DFT results

Crystal  Space group  Theory  Volume [Å³/atom]  expt.
Al<sub>2</sub>ScN<sub>3</sub>  Cm, monoclinic  PET-OMAD-S+D3(BJ) (machine-learned potential)  11.3  -
Ru<sub>3</sub>Re  P6<sub>3</sub>/mmc, hexagonal  SevenNet-0 (machine-learned potential)  14.2  -
zinc-blende gallium arsenide  -  DFT-LDA  22.1  volume 22.59 Å³/atom (diffraction)
Ga<sub>3</sub>AlTeSeS<sub>2</sub>  P1, triclinic  SevenNet-l3i5 (machine-learned potential)  26.9  -
Ni<sub>2</sub>GeSi  P2<sub>1</sub>/m, monoclinic  DFT (PBE)  13.0  -
Sc2Al3Ga  R-3m  DFT (PBEsol)  17.5  -
WSiGe  P3<sub>2</sub>12, trigonal  SevenNet-l3i5 (machine-learned potential)  14.4  -
O'3-sodium nickel oxide  C2/m, monoclinic  DFT (PBEsol)  9.8  volume 9.98 Å³/atom (diffraction)